Computed values

NbO2F (P-1) by DFT-HSE06 => calculated minimum vertical gap between the valence and conduction bands 2.84 eV, calculated E_gap with SO coupling 2.83 eV; vs lab value: NbO2F (alloy, Pm-3m): band gap = 3.1 eV (diffuse reflectance), band gap = 3.2 eV
TiPd5Sn (P4/mmm) by DFT-r2SCAN (remark: metallic, and in good metals electrons carry most of the heat) => B/G 2.43, vl 4.96 km s⁻¹, transverse sound velocity 2.56 km s⁻¹, Debye-averaged speed of sound 2.86 km s⁻¹, Debye characteristic temperature 334 K, theoretical minimum κL 0.86 W/mK
Mg2HfCo9 (R-3m) by DFT-r2SCAN => DOS at EF with SOC 0.88 per eV per atom, E_coh (SOC) 4.29 eV per atom
Ti3Ga7 (C2/m) by DFT-r2SCAN => average interband ε₂ between 800 and 2500 nm 36
CoPt2Al4 (R-3m) by DFT-r2SCAN => calculated E_gap with SO coupling 0.00 eV
Ra2AcAg5S6 (C2/m) by r2SCAN+rVV10 => minimum silver–sulfur bond distance d_min 2.41 Å, minimum actinium–sulfur bond distance d_min 2.96 Å, minimum radium–sulfur bond distance d_min 3.28 Å
Ti6CSb2 (I4/mmm) by DFT-r2SCAN => calculated E_gap 0.00 eV
Pd2AuO4 (I41/a) by DFT-r2SCAN => V/N 12.1 Å3/atom
Rb2O2 (Immm) by DFT-r2SCAN => O NQCC (absolute value) 18.4 MHz, highest O NQR frequency 5.52 MHz
CsEuMnO3 (Cmcm) by r2SCAN+U => avg. Bader charge (Cs) 0.83 e, avg. Bader charge (Eu) 1.93 e, avg. Bader charge (Mn) 1.39 e, avg. Bader charge (O) -1.38 e
CrAm6Si2S14 (P3) by DFT-r2SCAN => magnetization M 1.48 μ_B/atom
Ba2Ni(OH)6 (P21/c) by r2SCAN+U => d ln μ/d ln V of the magnetic moment μ 0.02, bulk modulus under hydrostatic loading 42.6 GPa